Calculated properties

ScPd5Sn in P4/mmm, #123 by r2SCAN+rVV10 → formation energy per atom -0.7 eV atom⁻¹
Ca16CrMo15O48 in P-1, #2 by r2SCAN+U → formation energy per atom -2.6 eV atom⁻¹
Mg3FeO4 in C2/m, #12 by r2SCAN+U → formation energy per atom -2.6 eV atom⁻¹
CsCu2Se3 in Cmcm by r2SCAN+rVV10 → formation energy per atom -0.5 eV atom⁻¹
PtTe in R-3m, #166 by vdW-DF-cx → formation energy per atom -0.3 eV atom⁻¹
PbHfO4 in I4_1/a, #88 by r2SCAN+rVV10 → formation energy per atom -2.4 eV atom⁻¹
GdGa2 in P6/mmm, #191 by r2SCAN → formation energy per atom -0.7 eV atom⁻¹; vs experimental value: formation enthalpy -218.4 kJ/mol, or -0.7545 eV/atom (high-temperature direct synthesis calorimetry)
monoclinic W18O49 by r2SCAN+U → formation energy per atom -2.2 eV atom⁻¹; vs experimental value: formation enthalpy -13800 kJ/mol (monoclinic)